Calculated properties

| Crystal | Symmetry | System | Functional | Remark | Result | measured |
|---|---|---|---|---|---|---|
| Zr$_3$TaC$_4$ | R-3m | - | G0W0@r2SCAN | - | inelastic lifetime τ of 2 eV electrons in the G0W0 approximation 11.9 fs; inelastic mean free path of electrons at 2 eV from one-shot GW 8.4 nm; inelastic mean free path of electrons at 5 eV from one-shot GW 1.4 nm; G0W0 hole lifetime at 2 eV 16.4 fs; inelastic scattering length of holes at 2 eV in the G0W0 approximation 8.3 nm | - |
| Ag$_2$MgMnO$_4$ | P2/c | temperature: 300 | r2SCAN meta-GGA | - | four-phonon scattering fraction for heat-carrying modes at 300 K from the Boltzmann transport equation with r2SCAN 15.8 %; Λ at κ$_{cum}$/κ$_L$ = 0.5 (r2SCAN phonon BTE, 300 K) 41.0 nm | - |
| Mg$_8$Mn$_3$O$_{11}$ | R-3m | - | r2SCAN+U | - | shear elastic modulus 110 GPa; elastic modulus 270 GPa | - |
| RaGe$_6$N$_8$ | Imm2 | - | r2SCAN meta-GGA | - | shear elastic modulus 81 GPa; elastic modulus 201 GPa | - |
| MgInGaTe$_4$ | I-4 | - | HSE06 hybrid DFT | - | calculated smallest direct gap 2.21 eV | - |
| (01-12) RhCu$_4$ surface | R-3m | - | r2SCAN meta-GGA | - | specific surface energy 1.8 J/m^2 | - |
| HgGa$_4$Sb$_4$Te | R3m | - | r2SCAN meta-GGA | - | bulk modulus 50 GPa | - |
| ScZrN | P-6m2 | - | r2SCAN, from the optical spectrum | - | Drude plasma frequency 2.16 eV | - |
| Ba5Ir6O18 | Im-3 | - | r2SCAN meta-GGA | - | shear elastic modulus 52 GPa; elastic modulus 135 GPa | - |
| ZnBe2Te3 | Imm2 | - | r2SCAN+rVV10 | - | magnetization M 0.0 μB per atom | - |
| Sr2GaN | Pnma | - | HSE06 hybrid DFT | - | phonon MFP at 50% of cumulative κ$_L$ at 300 K from the HSE06 Boltzmann transport equation 12.9 nm; relative weight of the four-phonon channel in the scattering of phonons that carry heat, from HSE06-based Boltzmann transport at 300 K 10.0 % | - |
| GeC$_2$O$_6$ | Pa-3 | temperature: 300, mass of: Ge, mass: 47.9 | Boltzmann equation in PET-MAD, on a structure that the potential relaxed and DFT didn't, with Ge's mass set to 47.9 | - | κ$_C$/(κ$_P$ + κ$_C$) at T = 300 K (MLIP-based phonon BTE, mass substitution on one element) 11.00 %; 4ph share of the total scattering rate of heat-carrying phonons at 300 K (phonon BTE with an ML potential, mass substitution on one element) 12.0 %; κ-weighted median phonon MFP at 300 K with mass substitution on one element (Boltzmann transport, ML force field) 17.5 nm; a-axis lattice thermal conductivity at 300 K (BTE, machine-learned potential, atomic mass of one element modified) 5.12 W/m·K; κ$_L$ along b at 300 K (BTE, MLIP, one element's mass modified) 5.12 W/m·K; phonon thermal conductivity in the c direction at 300 K from the Boltzmann transport equation using a machine-learned interatomic potential, with one element's mass altered 5.12 W/m·K | - |
| Ho$_2$TeSe$_2$ | Fddd | - | HSE06 hybrid DFT | - | volume per atom 31 Å^3/atom | - |
| smithite AgAsS$_2$ | - | - | HSE06 hybrid DFT | - | HSE06 hole complexity factor 1.2; hole mass m$_h$ along the lowest-mass direction with the HSE06 hybrid functional 1.08 mₑ; maximum effective mass of holes over all directions with the HSE06 hybrid functional 3.07 mₑ; minimum vertical separation between the two highest valence bands near the VBM (HSE06) 0.00 eV; assured N$_v$*K* for holes (HSE06) 1.2; assured m*$_{DOS}$,h (HSE06) 2.09 mₑ | - |
| InGaBi$_2$ | I-42d | - | GGA-PBEsol | - | volume per atom 35 Å^3/atom | - |
| Mn$_5$OF$_{11}$ | P1 | - | r2SCAN+U | without scattering by spins | κ$_{ph}$,a (300 K, r2SCAN+U BTE) 1.39 W/m·K; r2SCAN+U phonon thermal conductivity in the b direction at 300 K from the Boltzmann transport equation 1.54 W/m·K; c-axis lattice thermal conductivity at 300 K from the Boltzmann transport equation with r2SCAN+U 1.03 W/m·K; lattice thermal conductivity along the most conductive direction at 300 K (BTE, r2SCAN+U) 1.66 W/m·K; κ$_l$,avg (300 K, isotopically pure, BTE, r²SCAN+U) 1.36 W/m·K | - |
| MgCr2O4 | Fd-3m | - | r2SCAN+U | - | phonon mean free path at 50% cumulative lattice thermal conductivity at 300 K (BTE, r2SCAN+U) 249.6 nm; Γ$_{4ph}$/Γ$_{total}$ of heat-carrying phonons at 300 K (r2SCAN+U, BTE) 3.2 % | - |
| SrZn$_2$As$_2$ | P-3m1 | - | PBEsol, with HSE06's band energies | - | percentage of n-type resistivity due to acoustic-phonon scattering, rounded to the nearest 5% 10 %; τ$_m$ (electrons) 34 fs; μ$_e$ (best axis, full e–ph matrix elements) 490 cm²/Vs; abs(S) at n$_e$ = 10¹⁸ cm⁻³ (same model) 380 μV/K; m*$_{DOS}$ (electrons, HSE06 bands) 0.54 mₑ; basal-plane electron mobility (tetragonal, trigonal or hexagonal crystal) 490 cm²/Vs | - |
| CsNiAsO$_4$ | R-3 | - | r2SCAN+U | - | bulk modulus 51 GPa | - |
| Ba$_2$Cu$_2$O$_3$ | C2/m | - | r2SCANh | without LO-TO splitting | highest-frequency Γ mode without LO–TO splitting 771 cm⁻¹ | - |
| pyrochlore Lu$_2$V$_2$O$_7$ | Fd-3m | - | Boltzmann equation in the hybrid HSE06 | - | avg. phonon linewidth/frequency (300 K, BTE, HSE06) 17.73 % | - |
| Ca$_2$Ga$_3$Ge | Pmm2 | - | r2SCAN meta-GGA | - | volume per atom 23 Å^3/atom | - |
| (1 0 0) Sr$_2$SbCl surface | I4$_1$/amd | - | r2SCAN meta-GGA | - | specific surface energy 0.4 J/m^2 | - |
| ZrMoN$_2$ | P6$_3$/mmc | - | r2SCAN meta-GGA | - | bulk modulus 289 GPa | - |
| GaS$_2$ | P-1 | - | r2SCAN+D4 | - | κ$_{lat}$ along the highest-conductivity axis (T = 300 K, r2SCAN+rVV10) 11.6 W/m·K | - |
| CsAuTe | Pmma | carriers: electrons | PBEsol, with HSE06's band energies | - | μ$_e$ (best axis, full e–ph matrix elements) 170 cm²/Vs; product of the electron mobility and the 3/2 power of the relative DOS effective mass 25 cm²/Vs; τ$_m$ (electrons) 17 fs; abs(S) at n$_e$ = 10¹⁸ cm⁻³ (same model) 400 μV/K; percentage of n-type resistivity due to acoustic-phonon scattering, rounded to the nearest 5% 5 %; m*$_{DOS}$ (electrons, HSE06 bands) 0.43 mₑ | - |
| chalcopyrite CdSnP2 | I-42d | - | DD-RSH-CAM with spin-orbit coupling | - | calculated electronic band gap 1.2 eV | band gap = 1.2 eV |
| L10 FePd | P4/mmm | - | r2SCAN meta-GGA | - | magnetization M 1.7 μB per atom | Fe0.5Pd0.5 (alloy, Fm-3m): saturation moment per atom = 1.586 μB |
| hexagonal ZnIn$_2$S$_4$ | P-3m1 | - | HSE06+D3 | - | calculated electronic band gap 1.0 eV | ZnIn2S4 (phase not stated): optical gap = 2.43 eV (powder, direct, hydrothermal microspheres, UV-Vis DRS Tauc plot) |
| TiMo7 | P4/mmm | - | r2SCAN meta-GGA | - | electron-phonon resistivity at 300 K 7 μΩ cm | - |
| Mg2SiO4 | Fd-3m | - | DD-r2SCANH | - | calculated electronic band gap 9.2 eV | Mg2SiO4 (forsterite, Pnma): band gap = 8.8 eV |
| Cd$_2$Sn$_2$Sb$_3$P | C2 | - | r2SCAN meta-GGA | - | D$_{calc}$ 5.51 g cm⁻³; decomposition energy (negative if stable) 19 meV atom⁻¹; E$_{coh}$ per atom 2.55 eV/atom; DOS at the Fermi level 0.00 per eV per atom | - |